DFT results

When otavite (CdCO₃) (R3̄c) (-3.6% equibiaxial strain in (101̄0)) is calculated with PBEsol+D3(BJ)-ATM (remark: without LO-TO splitting), the highest-frequency Γ mode without LO–TO splitting is 1413 1/cm. In the lab, unstrained CdCO3 (R-3c) shows a highest zone-centre phonon of 1393 cm⁻¹ (powder, Raman at ambient conditions).
We ran GGA-PBE on LuBiAl2O6 (P4/mmm) (at 5 GPa) and found that its volume is 10 Å^3/atom.
We ran PBE+D3(BJ) on Se (P3₁21) (-0.75% equibiaxial strain in (0001)) and found that its strain energy is 0.270 meV/atom and its direction-averaged in-plane stress σip (positive for tension) is -0.237 GPa.
When Cu₁₁Ag₃Co₂ (P3m1) is calculated with DFT-LDA, the volume is 12 Å^3/atom.
When BaIr2Bi2 (I4/mmm) is calculated with GGA-PBEsol, the volume is 25 Å^3/atom.
When Co6GeSi (P4/mmm) is calculated with DFT-LDA (remark: doubtful: it includes the strain energy of another functional's geometry), the formation energy per atom is -0.2 eV/atom.
When InS (I4/mcm) (-0.75% uniaxial strain along [110]) is calculated with PET-MAD-S 1.6 (machine-learned potential), the volume is 25 Å^3/atom. As measured, unstrained InS (Pnnm) has a volume of 23.29 Å³/atom (diffraction).
When Ge₉Si (Imm2) is calculated with PET-OMat-S (machine-learned potential), the GH is 44.35 GPa and the Young's modulus E in the Hill approximation is 106.0 GPa.
When SnMg₂GeO₆ (R3) is calculated with revPBE+D3(BJ), the ΘD (elastic) is 617.6 K.
When Ti (Im-3m) is calculated with GGA-PBE, the D_calc is 4.607 g cm⁻³, the mean distance to the closest neighbouring atom is 2.820 Å, the length of lattice vector a is 3.256 Å and the average of the 8 shortest interatomic distances from the Ti site is 2.820 Å. When it is measured, the density is 4.4 g/cm³ (β, bcc, high-temperature phase) and a = 3.33 Å (β (bcc), high-temperature phase).
When GaAg₂Sr (R3̄m) is calculated with PET-OMat-S (machine-learned potential), the minimum optical phonon frequency ω_min at the Γ point (imaginary modes negative) is 24.38 1/cm.
When Ti₂Ni₃PtSi₂ (Pm) (uniaxially strained by +2.4% along [001]) is calculated with GGA-PBEsol, the volume is 13 Å^3/atom.